First-principles data

tetragonal Al3IrNiPt (P4mm, no. 99) by DFT (PBEsol) → computed E_gap 0.00 eV
InGaSe2, sheet by r2SCAN+rVV10 → electron band mass 0.17 m_e
ZrTiSe2S2 (P3m1), +1% biaxial strain in the (0001) plane, other dimensions held by PBE+D3(BJ) → electronic DOS in a window of about ±0.4 eV centered on the Fermi energy 0.235 states/eV per atom, strain energy per atom 1.700 meV/atom, ⟨σ∥⟩ (tension positive) 1.347 GPa
CuIn2Sn2 (C2/c), -4.5% uniaxial strain along [010] by MACE-MPA-0 (machine-learned potential) → strain energy per atom 6.069 meV/atom, σ (uniaxial, tension positive) -1.767 GPa
trigonal Se2Te4Zr3 (P3m1, no. 156) by PBE+D3(BJ) → formation energy per atom -1.03 eV per atom
rhombohedral Cl4Cs6O (R-3c, no. 167), +2% biaxial strain parallel to (0001), zero out-of-plane strain by DFT (PBE) → computed minimum direct band gap 1.982 eV
ZnSiN2 (P3m1), at 9 GPa by DFT (PBE) → unit cell dimension a 3.025 Å, unit-cell edge length c 5.192 Å, volumetric mass density 4.904 g/cm³, mean nearest-neighbour (NN) spacing 1.774 Å, d_min(N–first shell) 1.649 Å, longest center-to-vertex distance in the N coordination polyhedron 2.058 Å
trigonal Cl3K2Na (P-3m1, no. 164) by DFT (PBEsol) → static relative permittivity 5.7
monoclinic HfS4Zr (P2/m, no. 10), biaxial ε∥ = -2%, (100) plane by SevenNet-0+D3(BJ) (machine-learned potential) → strain energy per atom 8.579 meV/atom, ⟨σ∥⟩ (tension positive) -3.225 GPa
BaCoS2 (P4/nmm) by DFT (PBE) → electronic DOS in a window of about ±0.2 eV centered on the Fermi energy 0.685 states/eV per atom, spin polarisation near the Fermi level -9.14 %, maximum local spin moment 0.158 μ_B; vs experiment: ordered moment 3 μB (for Co, roughly, by neutron diffraction, on a powder)
ScGa3O6 (R3) by DFT (PBE) (remark: without LO-TO splitting) → highest phonon wavenumber at q = 0 (without LO–TO splitting) 640 cm^-1
alpha-cristobalite O2Si (P4_12_12, no. 92), -1.5% [001] uniaxial strain by DFT (PBE) → unit cell dimension a 5.085 Å, unit-cell edge length c 7.004 Å, volumetric mass density 2.203 g/cm³, mean nearest-neighbour (NN) spacing 1.625 Å, d_min(Si–first shell) 1.625 Å, longest center-to-vertex distance in the Si coordination polyhedron 1.625 Å; vs experiment: unstrained O2Si (P41212): a = 4.982, c = 6.963 Å (338 K, diffraction); unstrained O2Si (cristobalite, P41212): density 2.26 g/cm³ (X-ray density, phase in fly ash sintered at 1200 C, X-ray diffraction)
orthorhombic O5SnTe (Pnma, no. 62) by HSE06 hybrid DFT → computed E_gap 0.81 eV
PdCd3 (Pm-3m), -3% uniaxial strain along [001] by DFT (PBEsol) → cell volume per atom 17.9 Å³/atom
orthorhombic Fe2PdRu (Pmmm, no. 47) by r2SCAN meta-GGA → magnetic moment 1.40 μ_B/atom
MgCd2 (Fd-3m), on the lattice of MgZn2 by DFT-LDA → electronic DOS in a window of about ±0.2 eV centered on the Fermi energy 0.198 states/eV per atom
trigonal CaO3Zr (P3m1, no. 156), biaxial ε∥ = -2%, (0001) plane by rigid-ion Morse (force field) → cell volume per atom 12.7 Å³/atom; vs experiment: unstrained CaO3Zr (Pm-3m): volume 12.99 Å³/atom (diffraction)
rhombohedral KO3RbSn2 (R-3m, no. 166) by HSE06@PBE → computed minimum direct band gap 1.625 eV
InAlPSb (P3m1), -2% biaxial strain in the (11-20) plane by DFT (PBE) → unit cell dimension a 4.208 Å, unit-cell edge length c 6.995 Å, volumetric mass density 4.479 g/cm³, mean nearest-neighbour (NN) spacing 2.547 Å, d_min(Al–first shell) 2.490 Å, longest center-to-vertex distance in the Al coordination polyhedron 2.655 Å
rhombohedral In2MgO6Zn2 (R3m, no. 160), biaxial ε∥ = +2.4%, (0001) plane by TPSS → electron band mass 0.19 m_e
tetragonal LaO2TeTi (P4/mmm, no. 123) by rSCAN → electronic DOS in a window of about ±0.2 eV centered on the Fermi energy 0.426 states/eV per atom
rhombohedral BiSbSeTe2 (R3m, no. 160) by MACE-MPA-0+D3(BJ) (machine-learned potential) → formation energy per atom -0.27 eV per atom
rock-salt MgSe (Fm-3m) by HSE06@PBE → computed minimum direct band gap 3.370 eV; vs experiment: MgSe (zinc blende, F-43m): band gap 4.05 eV (300 K)
tetragonal AsEuPt3 (P4/nmm, no. 129) by PBE+U → formation energy per atom -0.71 eV per atom